Simulation summary

With r2SCAN, we obtain for ZrN in P6_3/mmc, no. 194 a V/N of 12.3 Å3/atom. When ZrN (Fm-3m) is measured, the volume is 11.99 Å³/atom (diffraction).
With r2SCAN, we obtain for CoAu2Ge2 in P-3m1 a V/N of 15.7 Å3/atom.
Calculations on Ac5BaSb2Te3S in P4/mmm, no. 123 with r2SCAN+rVV10 yield a V/N of 36.9 Å3/atom.
With r2SCAN, we obtain for CaZrIr4Al3 in P4/mmm a V/N of 17.2 Å3/atom.
With r2SCAN+rVV10, we obtain for B4AsP3 in P3m1 a V/N of 12.1 Å3/atom.
Calculations on ZnMgO2 in P4/mmm, no. 123 with r2SCAN yield a V/N of 9.6 Å3/atom.
Calculations on KZr2O2N in P-3m1 with r2SCAN yield a V/N of 13.5 Å3/atom.
With r2SCAN, we obtain for Sc2S3 in C2/m, no. 12 a V/N of 21.9 Å3/atom.
With r2SCAN, we obtain for Th3As in Pbcm, no. 57 a V/N of 30.6 Å3/atom.
With r2SCAN, we obtain for BiNaO3 in Pn-3, no. 201 a V/N of 15.3 Å3/atom. In experiments on BiNaO3 (R-3), the volume is 14.31 Å³/atom (diffraction).
Calculations on Cu2SiO3 in Amm2 with r2SCAN yield a V/N of 18.4 Å3/atom.
With r2SCAN+rVV10, we obtain for TcBi31As16TeS31 in Pm, no. 6 a V/N of 25.7 Å3/atom.